Computed values

r²SCAN gives GdB3O6 (space group C2/c) a volume per atom of 9.8 Å^3/atom. Experimentally, GdB3O6 (C2/c) has a volume of 9.81 Å³/atom (diffraction). r²SCAN predicts that tetragonal Cd3BeTe4 (space group P-4m2) has a net magnetization of 0.00 μ_B/atom. r2SCAN+rVV10 predicts that Li2PdCl6 (space group C2) has a net magnetization of 0.00 μ_B/atom. HSE06+D3 predicts that orthorhombic zirconium nitride fluoride (space group Pmmn) has a calculated E_g of 3.19 eV. VASP (PBEsol) gives magnesium-doped CuAlO2 with a dopant concentration of 10^20.5 cm⁻³, annealed at 450 °C after growth at 450 °C, an anion share of 1, a copper share of 0.5 and a hydrogen partial pressure of 10^−0.5 bar (remark: hydrogen from H2 or its compound with the anion, whichever gives it the lower chemical potential) a log₁₀ of the hole density in cm⁻³ of 18.36, an acceptor binding energy of 0.541 eV and a dopant supersaturation of -0.360 eV. r²SCAN predicts that rhombohedral Sr3InRhO6 (space group R-3c) has a calculated smallest direct gap of 2.28 eV. r²SCAN predicts that orthorhombic LaZn2 (space group Imma) has a ΔE_f of -0.40 eV/atom. When it is measured, the formation enthalpy is -101 kJ/mol, or -0.349 eV per atom (give or take 0.061, at 298 K, by solution calorimetry in tin). r2SCAN+rVV10 gives trigonal Gd2GeCl2 (space group P-3m1) a volume per atom of 26.8 Å^3/atom. r²SCAN predicts that monoclinic Tl2Ca3O6 (space group C2) has a volume per atom of 14.9 Å^3/atom. As measured, Tl2Ca3O6 (Pbam) has a volume of 14.08 Å³/atom (diffraction). r²SCAN predicts that Ni3BiSb2Te (space group P3m1) has a D_calc of 8.78 g/cm^3, an energy above the lowest-energy combination of other phases of 5 meV atom⁻¹, an E_coh per atom of 3.58 eV/atom and an electronic DOS g(E_F) of 0.37 per eV per atom. Our DFT code (PBE, 216 sites) predicts that the NV⁻ center in diamond with Ge at the back site has a longitudinal zero-field splitting of 2112 MHz, an isotropic hyperfine coupling of ¹³C at C1 of 156 MHz and a b(¹³C) at C1 of 25.8 MHz. GGA-PBE gives ThSi2-type barium digermanide a ΔE_f of -0.52 eV/atom. VASP (PBEsol with hybrid band edges) predicts that Ta-doped (10^19 cm⁻³) WS2 alloyed with 30% WSe2 and grown at 900 °C with an anion share of 0 has a log₁₀ of the hole density in cm⁻³ of 17.76, a log₁₀ of the solute saturation concentration in cm⁻³ of 20.51 and a dopant supersaturation of -0.818 eV. r²SCAN predicts that trigonal Na2ScO2F (space group P-3m1) has a volume per atom of 11.7 Å^3/atom. r²SCAN gives tetragonal SrAcH5 (space group I4_1md) a net magnetization of 0.00 μ_B/atom. r²SCAN predicts that a (11-20)-oriented WC-type zirconium monosulfide surface has a workfunction of 3.40 eV. r2SCAN+rVV10 gives trigonal C11H9O10 (space group P-3) a hole self-trapping energy of 0.07 eV and a self-trapped hole level depth of 0.50 eV. GGA-PBE gives tetragonal MgOs (space group P4/nmm) a ΔE_f of 0.06 eV/atom. r2SCAN+U predicts that tetragonal lead manganite (space group P4mm) has a net magnetization of 0.60 μ_B/atom. r2SCAN+rVV10 predicts that orthorhombic strontium thioaluminate (space group C222) has a net magnetization of 0.00 μ_B/atom. r²SCAN gives a (0 1 0)-oriented orthorhombic Ca2AgSi2 surface (space group Cmcm) a surface energy γ of 0.53 J/m2. Our DFT code (PBEsol) predicts that Si: silicon with 1 As and 3 Si added, in charge state +2, structure e90fad has an energy relative to the initial configuration of 0.52 eV. r²SCAN predicts that orthorhombic Nd2Ru2SnC (space group Immm) has a D_calc of 8.04 g/cm^3, an energy above the lowest-energy combination of other phases of 23 meV atom⁻¹ and an electronic DOS g(E_F) of 0.26 per eV per atom. r²SCAN predicts that Na2ZrTeO6 (space group P21/c) has a volume per atom of 11.9 Å^3/atom.